DFT results

BeTiO3 (Amm2) | r²SCAN | density: 2.97 g/cm³ | energy above competing phases: 103 meV/atom | cohesive energy: 6.48 eV/atom
Zn2MgN2 (P-3m1) | DD-r²SCANH with spin-orbit coupling | excess of the least direct gap over the band gap by DD-r2SCANH: 0.00 eV
TaTiLaO6 (P321) | r²SCAN | electronic permittivity by r2SCAN: 5.00
GaCl3 (C2/m) | r²SCAN+D4 | net magnetic moment: 0.0 μB per atom
SrIBr (Pbcm) | r²SCAN+rVV10 | net magnetic moment: 0.0 μB per atom
Pd2LiH2 (Immm) | r²SCAN | net magnetic moment: 0.0 μB per atom
RhInSn (F-43m) | linear response in PBEsol | electron-phonon coupling λ: 0.52
Th6Si5Te3 (R-3m) | r²SCAN | spin polarisation of the current, negative for the minority spin: 0.0 % | highest plasma frequency of any direction: 4.77 eV | resistivity times mean free path: 21.3 10⁻¹⁶ Ω m² | resistivity times mean free path, along the best axis: 14.4 10⁻¹⁶ Ω m² | root-mean-square Fermi velocity: 6.16 10⁵ m/s
K2S3 (Cmc21) | at 0 K, r²SCAN | largest clamped Pockels coefficient r: 13.61 pm/V | clamped n³r in the best direction: 107.1 pm/V | largest clamped n³r over the permittivity along the field: 14.71 pm/V
SrTl2Cl4 (I4/mmm) | r²SCAN | electronic permittivity: 3.83
NaCl (F-43m) | r²SCAN+rVV10 | formation energy: -2.0 eV per atom [lab value: NaCl (Fm-3m): formation enthalpy = -411 kJ/mol (298 K, thermochemical table)]
Ir2CaBa3O9 (P-3m1) | r²SCAN | volume: 14 Å³ per atom
C15 Fe2Y | PBEsol | phonon-limited resistivity at 300 K along the best direction: 26.31 μΩ cm | mean spin polarisation of a current that phonons alone scatter: 0.0 % | size of the mean spin polarisation of a current that phonons alone scatter: 0.0 % | largest spin polarisation along any direction of a current that phonons alone scatter: 0.0 %
orthorhombic Ni3Sb | r²SCAN | density: 9.87 g/cm³ | energy above competing phases: 27 meV/atom | cohesive energy: 4.23 eV/atom | states at Fermi level: 0.70 per eV per atom
TlNbO4 (P2/c) | r²SCAN | mean electron effective mass: 0.96 electron masses
HfLa3Sb5 (P63/mcm) | a learned potential, quasi-harmonic to first order, on a structure that the potential relaxed and DFT didn't | thermal expansion along c at 300 K by a learned potential: 9.9 10⁻⁶/K